Simulation summary

TaPbSe2 (space group P-6m2); PBE; lattice constant a 3.479 Å; lattice constant c 9.499 Å; density 9.105 g/cm³; mean distance to the nearest neighbour 2.728 Å; shortest distance between two atoms 2.608 Å [observed: a = 3.45, c = 9.35 Å (alpha phase, hexagonal, X-ray diffraction)]
RbMnSb (space group P4/nmm), neutral H at an interstitial site, 24-atom supercell, -1.5% in-plane biaxial strain, (001)-oriented in the ordered crystal's frame; PBE; net spin moment of the cell 1 μB; largest spin moment on one atom 4.120 μB
Si3CGe2 (space group P3m1), neutral Ge vacancy defect (site 1 of 2), cell size N_atoms = 24; PBE; density of states within about 0.4 eV of the Fermi level 0.233 states/eV per atom
t-zirconia(100) slab, 16.3 Å thick; LDA (remark: doubtful: it includes the strain energy of another functional's geometry); surface energy 1.53 J/m² [observed: ZrO2 (tetragonal, P42/nmc): mean surface energy 0.9 J/m² (powder, nanostructure, surface enthalpy, nanocrystalline, area from XRD crystallite size, oxide melt solution calorimetry)]
Mg2GeHfO6 (space group R3); LDA; computed widest gap near the Fermi level 4.021 eV; computed gap between filled and empty levels 4.021 eV
YSc5N6 (space group C2/m); PET-MAD-S 1.6 (machine-learned potential); volume 11.8 Å³ per atom
Sr2TiSnO6 (space group I4/m); PBE; lattice constant a 5.650 Å; lattice constant c 8.105 Å; density 5.620 g/cm³; mean distance to the nearest neighbour 2.117 Å; shortest distance between two atoms 1.978 Å
ordered Na0.25Li0.75H (space group Pm-3m); PET-MAD-S 1.6+D3(BJ) (machine-learned potential); energy of formation -0.38 eV per atom
In2AlAs3 (space group I-4m2), substitutional Se on the As site (next to 2 Al and 2 In), site fraction 1/15; MACE-MPA-0 (machine-learned potential); substitution energy -0.18 eV
ScGa2Al3N6(010) slab (space group C2/m), 13.4 Å thick; r2SCAN; ionization potential 5.08 eV
In3Se2S (space group Cm); PBE+D4; computed smallest direct gap 0.466 eV
BiSbSeTe2 (space group R3m); HSEsol; computed band gap 0.23 eV
thorium germanate (ThGeO4) (space group I41/amd); r2SCAN; mean electronic relative permittivity 3.724; long-wavelength refractive index (mean over directions) 1.930; birefringence (extraordinary less ordinary index) 0.077 [observed: refractive index 1.954 (at 589 nm, along c, polarizing microscope)]
β-mercury sulfide(110) slab, 12.5 Å thick; PBEsol+D3(BJ); electron affinity 4.99 eV
titanium orthosilicate (TiSiO4) (space group F-43m); PBE; computed widest gap near the Fermi level 4.045 eV; computed gap between filled and empty levels 4.045 eV
AlB2-type NbB2 (space group P6/mmm), (10-11) surface, 16.6 Å film; LDA; computed band gap 0.00 eV [observed: bulk NbB2 (AlB2 type, P6/mmm): band gap 0 eV (a metal, no gap)]